Calculated properties

HgZn4S5 (R3m), +3.6% shear strain between [0001] and [11-20]
functional: GGA-PBEsol
CBM effective mass: 0.13 mₑ

ordered Ge0.5Sn0.5MoTe3 (R3, no. 146), (0001) biaxial strain, ε = -1.5%
functional: DFT-LDA
theoretical electronic band gap: 0.0 eV

AuInBr4 (P3m1, no. 156)
functional: PBE+D3(BJ)
volume per atom: 28 A^3/atom

HfWTi2Si4 (Pm, no. 6), (001) biaxial strain, ε = +3%
functional: GGA-PBEsol
volume per atom: 15 A^3/atom

MnPd2Sb (Pm-3m)
functional: TPSS
remark: doubtful: it includes the strain energy of another functional's geometry
ΔH_f: -0.3 eV/atom

ordered Cd0.5Zn0.5Ga2O4 (F-43m, no. 216)
functional: vdW-DF-cx
CBM effective mass: 0.21 mₑ

ordered Zr0.4Hf0.6N (I4/mmm, no. 139)
functional: AM05
remark: doubtful: it includes the strain energy of another functional's geometry
ΔH_f: -2.1 eV/atom

Sn3O (R-3c)
functional: GGA-PBE
volumetric mass density: 6.773 g/cc
average nearest-neighbor distance: 2.494 Å
lattice parameter a: 5.788 Å
cell length c: 18.86 Å
average Sn-site bond length (2 nearest neighbors): 2.494 Å

A15 Ta3Au, +3% biaxial (110) strain at constant perpendicular cell length
functional: GGA-PBEsol
average nearest-neighbor distance: 2.709 Å
shortest bond length from Au to its first coordination sphere: 2.927 Å
longest center-to-vertex distance in the Au coordination polyhedron: 2.971 Å

WMo2Si6 (C222), -1% biaxial strain in the (010) plane
functional: GGA-PBEsol
theoretical electronic band gap: 0.0 eV

BaHfTi2O7 (Imma, no. 74)
functional: r²SCAN
volume per atom: 12 A^3/atom

MgY2Se4 (P-6m2, no. 187)
functional: GGA-PBE
lattice parameter a: 4.825 Å
cell length c: 11.30 Å
volumetric mass density: 3.776 g/cc
average nearest-neighbor distance: 2.656 Å

PdSnSb2 (R3m, no. 160)
functional: WC
N(E) within ~0.2 eV of E_F: 0.403 states/eV per atom
average Fermi velocity: 7.106 10⁵ m/s

ordered Ge0.25Si0.75 (R3m, no. 160), at p = 1.5 GPa
functional: SCAN
remark: without LO-TO splitting
highest phonon wavenumber at q = 0 (without LO–TO splitting): 512 cm^-1
expt.: Ge0.25Si0.75 (diamond-type random alloy, Fd-3m): highest zone-centre phonon = 502 cm⁻¹ (film, 300 K, Raman scattering)

ordered Sc0.25In0.5Ga0.25N (Cmmm, no. 65), uniaxial strain ∥ [001]: +1.5%
functional: GGA-PBE
lattice parameter a: 6.417 Å
lattice parameter b: 12.85 Å
cell length c: 4.664 Å
volumetric mass density: 6.914 g/cc
average nearest-neighbor distance: 2.223 Å
shortest bond length from N to its first coordination sphere: 2.142 Å

ordered GaP0.5As0.5 (P3m1, no. 156), lattice parameters set to In2PAs values
functional: SevenNet-0 (machine-learned potential)
remark: without LO-TO splitting
highest phonon wavenumber at q = 0 (without LO–TO splitting): 277 cm^-1

IrCuAl (Fmmm, no. 69)
functional: MACE-MPA-0 (machine-learned potential)
lowest zone-centre optic mode frequency (negative when imaginary): -140.1 cm^-1

PtNiSn2 (P-3m1)
functional: GGA-PBE
volume per atom: 19 A^3/atom

Fe5CdO8 (F-43m, no. 216)
functional: DFT-LDA
N(E) within ~0.4 eV of E_F: 0.676 states/eV per atom
degree of spin polarisation around E_F: -32.59 %
maximum spin magnetic moment on a single atom: 3.692 Bohr magnetons

ordered ZnS0.5Se0.5 (P-4m2, no. 115), uniaxial strain ∥ [100]: -1.5%
functional: Stillinger-Weber (force field)
energy relative to the unstrained structure: 1.223 meV atom⁻¹
uniaxial normal stress (compression negative): -1.274 GPa

ordered In0.5Al0.5P0.5Sb0.5 (P3m1, no. 156)
functional: r²SCAN
volume per atom: 27 A^3/atom

ordered InP0.5As0.5 (P3m1, no. 156), ordered, space group P3m1, 12% unlike pairs
functional: GFN1-xTB (tight binding)
energy difference ΔE with respect to the P3m1 arrangement having 25% dissimilar-atom pairs: -0.549 meV atom⁻¹

V4AlSe8 (F-43m, no. 216), lattice parameters set to V4AlS8 values
functional: GGA-PBE
N(E) within ~0.4 eV of E_F: 0.418 states/eV per atom
maximum spin magnetic moment on a single atom: 1.173 Bohr magnetons

Si2GeO6 (C222, no. 21), (100) biaxial strain, ε = +1%
functional: SevenNet-0 (machine-learned potential)
energy relative to the unstrained structure: 1.545 meV atom⁻¹
⟨σ_∥⟩ (tension positive): 1.659 GPa